Simulation summary

ordered SrBr₁.₇₅Cl₀.₂₅ in P4̄3m by r2SCAN => calculated VBM–CBM gap 4.88 eV
ZrMo2O8 in C2/c, -2.4% uniaxial strain along [010] by B1WC => calculated min. direct gap 4.365 eV
ordered W₁.₅Mo₁.₅Ru in P4̄m2 by PET-OMat-S (machine-learned potential) => mean atomic volume 15.6 A^3/atom
delafossite CuInO2 in R-3m, -0.5% uniaxial strain along [0001] by PBEsol (remark: without LO-TO splitting) => highest phonon wavenumber at q = 0 (without LO–TO splitting) 667 cm-1 [lab value: unstrained CuInO2 (3-layer polytype, R-3m): highest zone-centre phonon = 678 cm⁻¹ (powder, Raman)]
CoPt2 in Immm by PBEsol (remark: without LO-TO splitting) => highest phonon wavenumber at q = 0 (without LO–TO splitting) 198 cm-1
AuS₂I in C222₁ by r2SCAN+D4 => mean atomic volume 29.2 A^3/atom
InSbSe₃ in Cmc2₁, -1.5% uniaxial strain along [100] by r2SCAN+D3(BJ) (remark: without LO-TO splitting) => highest phonon wavenumber at q = 0 (without LO–TO splitting) 229 cm-1
Cd4MgTe5 in Imm2 by HSE06 => calculated VBM–CBM gap 1.83 eV
ilmenite-type NbNaO₃ in R3̄ by HSE06 => calculated VBM–CBM gap 5.75 eV [lab value: NbNaO3 (Pbcm): band gap = 3.4 eV (approximate typical value)]
BiInRb₂I₆ in R3, at 3 GPa by r2SCAN (remark: without LO-TO splitting) => highest phonon wavenumber at q = 0 (without LO–TO splitting) 132 cm-1
Bi₂ZrCa in R3̄m, +1.2% uniaxial strain along [1-100] by r2SCAN+SOC => average DOS within approximately ±0.2 eV of the Fermi level 0.262 states/eV per atom, mean Fermi velocity ⟨vF⟩ 5.164 10⁵ m/s
AgRu₂W in Ama2 by PBEsol => elastic Debye temperature θD 402.5 K